Calculated properties

## Ge2Bi4Se3Te5 (space group R3m)
rev-vdW-DF2 results
D_calc: 7.228 g/cc
average nearest-neighbor distance ⟨dNN⟩: 2.969 Å
unit-cell parameter a: 4.262 Å
c: 81.33 Å
mean distance between the bismuth site and the 6 closest atoms: 3.099 Å

## Fe2 Ni3 (space group I4/mmm, tetragonal)
PBE results
D_calc: 8.340 g/cc
average nearest-neighbor distance ⟨dNN⟩: 2.442 Å
unit-cell parameter a: 2.970 Å
c: 13.00 Å
mean first-shell distance ⟨R⟩ for the Ni site: 2.595 Å

## C1 Ge4 Si4 Zr1 (space group Imm2, orthorhombic)
r2SCAN results
D_calc: 4.209 g/cc
average nearest-neighbor distance ⟨dNN⟩: 2.266 Å
unit-cell parameter a: 3.661 Å
cell parameter along the b axis: 3.899 Å
c: 27.97 Å
mean distance between the zirconium site and the 2 closest atoms: 2.169 Å

## δ-V2O5 (space group C2/c)
PBE results
D_calc: 4.041 g/cc
average nearest-neighbor distance ⟨dNN⟩: 1.703 Å
unit-cell parameter a: 11.97 Å
cell parameter along the b axis: 4.713 Å
c: 5.446 Å
angle between the a and c axes of the conventional cell: 103.4 deg
observed: a = 11.972, b = 4.702, c = 5.325 Å (powder, X-ray diffraction, on the paper's own axes); V2O5 (Pmmn): density = 3.35 g/cm³ (298 K)

## As1 Ir1 S1 (space group Pmn2₁, orthorhombic)
LDA results
D_calc: 10.03 g/cc
average nearest-neighbor distance ⟨dNN⟩: 2.348 Å
unit-cell parameter a: 3.694 Å
cell parameter along the b axis: 4.649 Å
c: 5.768 Å
mean distance between the arsenic site and the 4 closest atoms: 2.395 Å
observed: As1 Ir1 S1 (pyrite type, Pa-3): density = 10.23 g/cm³ (298 K, X-ray density)

## Ni3 Sb1 (space group P6₃/mmc, hexagonal)
PBE results
D_calc: 9.501 g/cc
average nearest-neighbor distance ⟨dNN⟩: 2.598 Å
unit-cell parameter a: 5.301 Å
c: 4.277 Å
smallest separation between any nickel atom and another atom: 2.581 Å

## Ge3 Mg1 O4 (space group P4mm, tetragonal)
rev-vdW-DF2 results
D_calc: 4.213 g/cc
average nearest-neighbor distance ⟨dNN⟩: 2.037 Å
unit-cell parameter a: 3.707 Å
c: 8.780 Å
mean distance between the germanium site and the 4 closest atoms: 2.103 Å

## Sn3C (space group P-3m1)
LDA results
D_calc: 6.677 g/cc
average nearest-neighbor distance ⟨dNN⟩: 2.522 Å
unit-cell parameter a: 3.540 Å
c: 16.87 Å
mean first-shell distance ⟨R⟩ for the Sn site: 3.035 Å

## ordered SnW₀.₅Mo₀.₅Se₄ (space group Imm2, orthorhombic)
r²SCAN+rVV10 results
D_calc: 6.863 g/cc
average nearest-neighbor distance ⟨dNN⟩: 2.633 Å
unit-cell parameter a: 3.534 Å
cell parameter along the b axis: 25.69 Å
c: 6.125 Å
mean distance between the tin site and the 6 closest atoms: 2.685 Å

## B5 In3 Sb8 (space group P3m1, trigonal)
PBE+D3(BJ) results
D_calc: 6.720 g/cc
average nearest-neighbor distance ⟨dNN⟩: 2.389 Å
unit-cell parameter a: 3.621 Å
c: 29.87 Å
mean first-shell distance ⟨R⟩ for the In site: 3.045 Å

## Pt3Pd3Si2 (space group Pmmm)
PBE results
D_calc: 13.59 g/cc
average nearest-neighbor distance ⟨dNN⟩: 2.728 Å
unit-cell parameter a: 3.886 Å
cell parameter along the b axis: 3.937 Å
c: 7.675 Å
mean distance between the palladium site and the 12 closest atoms: 2.747 Å

## SnSi2O6 (space group C2)
PBEsol results
D_calc: 3.532 g/cc
average nearest-neighbor distance ⟨dNN⟩: 1.662 Å
unit-cell parameter a: 9.199 Å
cell parameter along the b axis: 4.869 Å
c: 5.686 Å
angle between the a and c axes of the conventional cell: 90.71 deg

## SnGe3Br8 (space group P-6m2)
rev-vdW-DF2 results
D_calc: 4.129 g/cc
average nearest-neighbor distance ⟨dNN⟩: 2.902 Å
unit-cell parameter a: 3.922 Å
c: 29.46 Å
mean distance between the bromine site and the 3 closest atoms: 2.902 Å

## SnW2O8 (space group Cmmm)
PBE results
D_calc: 7.716 g/cc
average nearest-neighbor distance ⟨dNN⟩: 1.964 Å
unit-cell parameter a: 6.366 Å
cell parameter along the b axis: 10.80 Å
c: 3.848 Å
mean distance between the tin site and the 6 closest atoms: 2.021 Å

## Ag1 Cu4 Rh1 (space group R3̄m, rhombohedral)
PBEsol results
D_calc: 8.409 g/cc
average nearest-neighbor distance ⟨dNN⟩: 2.465 Å
unit-cell parameter a: 3.750 Å
c: 22.62 Å
mean distance between the rhodium site and the 8 closest atoms: 2.451 Å

## Ir1 O3 Ti1 (space group R3c, rhombohedral)
LDA results
D_calc: 9.300 g/cc
average nearest-neighbor distance ⟨dNN⟩: 1.968 Å
unit-cell parameter a: 4.822 Å
c: 15.33 Å
mean distance between the iridium site and the 6 closest atoms: 2.072 Å